Calculated properties

- hexagonal silver aluminium oxide (P6_3/mmc), uniaxial [0001] strain of +2%: PET-OMAD-S (machine-learned potential) volume per atom 11.1 Å^3/atom [experiment: unstrained AgAlO2 (P63/mmc): volume 11.09 Å³/atom (diffraction)]
- monoclinic LuScCCl2 (P2/m): HSE06+D3(BJ) theoretical Eg 1.49 eV
- cubic MnAu2Ga (Fm-3m), uniaxial [110] strain of +1.2%: MACE-MPA-0 (machine-learned potential) lowest ω_opt(Γ) (< 0 if imaginary) 72.59 1/cm
- rhombohedral CuAlSn2O6 (R3): BEEF-vdW (remark: doubtful: the average over energy may be far from the value at the Fermi level itself, and can even change the other way) near-Fermi-level density of states (DOS, window half-width ≈ 0.2 eV) 0.765 states/eV per atom